DFT results

Crystal	Space group	System	Method	Remark	Result	measured
HfVO4	Cmmm, #65	neutral Hf(V) center, vs. pure elements, 24 atoms/cell	PBEsol	doubtful	formation energy -3.65 eV	-
Zr2Nb3SiCN3	Cm, #8	neutral V(Nb) center (6-fold site), vs. pure elements, 30 atoms/cell	PET-OMat-S (machine-learned potential)	-	formation energy 1.90 eV	-
NaO3Cl	P-1, #2	Br(Cl) center, 1 of 6 replaced	PBEsol	-	lattice constant a 4.177 Å; lattice constant b 5.423 Å; lattice constant c 6.489 Å; mean distance from the doped site to its 3 nearest neighbours 1.676 Å; change in volume per atom 1.517 %	-
Hf4S4TeSe3	P1	-	r2SCAN+D3(BJ)	doubtful	mean electron effective mass 0.63 m_e	-
Ta3NbS8	P-3m1	-	optB88-vdW	doubtful: it includes the strain energy of another functional's geometry	formation energy -1.28 eV/atom	-
rhombohedral germanium monoselenide	-	neutral Ge(Se) center, Ge-rich case, periodic cell with 32 atoms	LDA	-	formation energy 1.28 eV	-
β-ZrSi	Cmcm	(110) surface, 14.0 Å film	PBEsol	-	density of states within about 0.2 eV of the Fermi level 0.629 states/eV per atom	-
zinc-blende GaAs	F-43m	-	r²SCAN	-	volume 22.9 Å³/atom	volume 22.59 Å³/atom (diffraction)